ErIrGa in Pnma, #62, 193Ir Mössbauer spectrum / DFT-r2SCAN / quadrupole splitting (Ir) 4.08 mm/s / field gradient Vzz (Ir) 26.3 ×10²¹ V/m² / field gradient's asymmetry (Ir) 0.17
orthorhombic zinc monoantimonide in Pbca, #61 / revTPSS / lattice constant a 6.153 Å / lattice constant b 7.688 Å / lattice constant c 8.035 Å [expt.: a = 6.162 Å (orthorhombic ZnSb, single crystal, 9 K, single-crystal XRD, on the paper's own axes)]
orthorhombic Bi$_{2}$MoO$_{6}$, holes / HSE06 with spin–orbit coupling / highest power factor over relaxation time (900 K) 16 ×10¹⁰ W/(m K² s)
a-HfSiO$_{4}$, $\mathrm{Au_{i}}$, site-averaged / DFT-r2SCAN (remark: the same calculation in HSE06 failed its lab check; a learned potential made the glass) / transition level above valence band (+2/+1) 0.22 eV / transition level above valence band (+1/0) 2.73 eV / transition level above valence band (0/-1) 2.08 eV / transition level above valence band (+1/-1) 2.41 eV
Ge3Te2Se in P3m1 / HSE06 with spin–orbit coupling / undoped Seebeck coefficient (a, 900 K) -20 μV/K
Na$_{2}$CdPaS$_{4}$ in P2/m, #10 / DFT-r2SCAN / nearest neighbours (Pa–S) 2.73 Å / nearest neighbours (Cd–S) 2.74 Å / nearest neighbours (Na–S) 2.84 Å
sapphire (aluminum oxide), $\mathrm{Cl_{O}}$-$\mathrm{Hf_{Al}}$ / DFT-HSE06 (remark: Cl_O–Hf_Al(0) is lower with its parts further apart; Cl_O–Hf_Al(-1) is lower with its parts further apart) / metastable transition level above valence band (0/-1) 7.56 eV / metastable transition level below conduction band (0/-1) 0.55 eV
Sr$_{3}$AcFe$_{2}$O$_{8}$ in Amm2, #38 / r²SCAN+U / rms displacement along one axis at 298 K (Sr) 0.077 Å / rms displacement along one axis at 298 K (Fe) 0.062 Å / rms displacement along one axis at 298 K (Ac) 0.069 Å / rms displacement along one axis at 298 K (O) 0.087 Å
AgBSe$_{2}$ in I$\bar{4}$2d, #122, free carriers (electrons) / HSE06 with spin–orbit coupling / Seebeck coefficient at 600 K (doping 1e+18 per cm³) -475 μV/K / Seebeck coefficient at 600 K (doping 1e+19 per cm³) -282 μV/K / Seebeck coefficient at 600 K (doping 1e+20 per cm³) -123 μV/K
VO(PO4) in P4/n, W on V's site, in the growth that favours it most / r²SCAN+rVV10 with HSE06 band edges (remark: further charges may be stable) / formation energy with Fermi level in mid gap -0.43 eV
amorphous Al$_{0.7}$Ga$_{0.3}$O$_{1.5}$ in contact with GaN / DFT-r2SCAN (remark: a learned potential made the glass) / insulator density 3.604 g/cm³ / insulator's optical permittivity 2.867
alpha-quartz silicon dioxide, $\mathrm{N_{O}}$-$\mathrm{V_{O}}$ / DFT-HSE06 (remark: N_O–v_O(+1) is lower with its parts further apart) / binding energy (positive if they attract) (N_O(0) + v_O(+1) → N_O–v_O(+1)) 2.30 eV
Ca3Sn2O7 in Cmcm, holes / HSE06 with spin–orbit coupling / Seebeck coefficient at 900 K (doping 1e+18 per cm³) 799 μV/K / Seebeck coefficient at 900 K (doping 1e+19 per cm³) 601 μV/K / Seebeck coefficient at 900 K (doping 1e+20 per cm³) 404 μV/K / Seebeck coefficient at 900 K (doping 1e+21 per cm³) 218 μV/K
AuNb(PO4)2 in C2/m / DFT-r2SCAN / field gradient Vzz (Au) -31.4 ×10²¹ V/m² / field gradient's asymmetry (Au) 0.16 / quadrupole coupling size (Au) 415 MHz / highest NQR line (Au) 208 MHz
YAuZn$_{4}$ in Cmcm, #63 / DFT-r2SCAN / field gradient Vzz (Au) -18.3 ×10²¹ V/m² / field gradient's asymmetry (Au) 0.39 / quadrupole coupling size (Au) 243 MHz / highest NQR line (Au) 124 MHz
KCo$_{2}$F$_{6}$ in C2/m, #12 / r²SCAN+U shifted to the HSE06 gap / refractive index at long wavelengths 2.38
I4$_{1}$md NbAs(001)/Fm$\bar{3}$m Ni(100) / r²SCAN+rVV10 (remark: the work of separation and contact potential missed their lab checks) / work of separation 3.87 J/m² / shortest distance across 2.33 Å / contact potential -0.58 eV
La$_{6}$ZnBi$_{2}$ in P$\bar{6}$2m, #189 / r²SCAN+rVV10 / field gradient Vzz (Zn) -1.85 ×10²¹ V/m² / field gradient's asymmetry (Zn) 0.00 / quadrupole coupling size (Zn) 5.47 MHz / highest NQR line (Zn) 1.64 MHz / field gradient Vzz (Bi) 0.24 ×10²¹ V/m² / field gradient's asymmetry (Bi) 0.00
Ba$_{3}$O$_{2}$Cl in C2/m, #12 / r²SCAN+rVV10 / calculated band gap 0.49 eV
PbC12N4H10Cl2 in P-1 / r²SCAN with spin–orbit coupling / undoped Seebeck coefficient (best conducting, 900 K) -622 μV/K / undoped Seebeck coefficient (second, 900 K) 444 μV/K / undoped Seebeck coefficient (third, 900 K) 275 μV/K
Pb2ZrTiO6 in R3m, As on Ti's site, in the growth that favours it most / r²SCAN with HSE06 band edges / formation energy with Fermi level at valence band top (charge +1) -0.92 eV
Ag$_{2}$Al$_{2}$TeSe$_{3}$ in C2, #5 / r²SCAN+rVV10 / rms displacement along one axis at 298 K (Ag) 0.182 Å / rms displacement along one axis at 298 K (Al) 0.114 Å / rms displacement along one axis at 298 K (Te) 0.126 Å / rms displacement along one axis at 298 K (Se) 0.125 Å
K2La2IrO7 in R-3c, 193Ir Mössbauer spectrum / DFT-r2SCAN / quadrupole splitting (Ir) 0.64 mm/s / field gradient Vzz (Ir) 4.13 ×10²¹ V/m² / field gradient's asymmetry (Ir) 0.04
YRhIr in Imma, #74 / DFT-r2SCAN / field gradient Vzz (Ir) -18.8 ×10²¹ V/m² / field gradient's asymmetry (Ir) 0.17
KMnThSe$_{4}$ in P2$_{1}$/m, #11 / r²SCAN+rVV10 / band centre from the valence band top (filled shells, Th 5f) -1.61 eV / electrons per atom (filled shells, Se 4p) 4.6 / band centre from the valence band top (filled shells, Se 4p) -2.41 eV
Co$_{4}$Pt in I4/m, #87 / r²SCAN with spin–orbit coupling / orbital moments (spins along c, Pt) 0.108 μB / orbital moments (spins along a, Pt) 0.111 μB
K2Dy2NpSe6 in C2/m / r²SCAN+rVV10 / sizes of spin moments without 4f moments (with spin-orbit coupling, Np) 2.87 μB
α-quartz germania, $\mathrm{F_{O}}$-$\mathrm{P_{Ge}}$ / DFT-r2SCAN (remark: F_O–P_Ge(0) has rearranged away from the named sites) / binding energy (positive if they attract) (F_O(-1) + P_Ge(+1) → F_O–P_Ge(0)) 0.51 eV
Rb$_{3}$BiF$_{7}$ in Cm, #8 / DFT-r2SCAN / electrons per atom (filled shells, F 2p) 5.7 / band centre from the valence band top (filled shells, F 2p) -2.91 eV
I$\bar{4}$2d ZnSnAs$_{2}$(100) grown on F$\bar{4}$3m GaSb(100), lattice match 2 / r²SCAN+rVV10 with HSE06 band edges (remark: not checked against measurements) / conduction offset (film less substrate) -0.34 eV
Bi$_{14}$Mo$_{5}$O$_{36}$ in C2, #5, $\mathrm{V_{O}}$, 4c site (0.12, 0.78, 0.02) / r²SCAN with HSE06 band edges (remark: further charges may be stable) / transition level below conduction band (+1/0) 0.54 eV
Ti(10$\bar{1}$1) contact to single-layer PbI$_{2}$ / r²SCAN+rVV10 with HSE06 band edges (remark: the sheet didn't stay whole; this method failed a lab check: a barrier's change between two contacts, against spectra) / electron barrier 1.444 eV